{"formula": "2H-copper(I) aluminate", "case": "-3.6% (0001) biaxial strain, out-of-plane dimension fixed", "xc": "GW (G0W0@PBE)", "computed bandgap energy [eV]": 3.11}
{"formula": "double perovskite caesium silver indium bromide", "xc": "HSE06+D3(BJ)", "computed bandgap energy [eV]": 1.34, "measured": "optical gap 2.36 eV (powder, diffuse reflectance)"}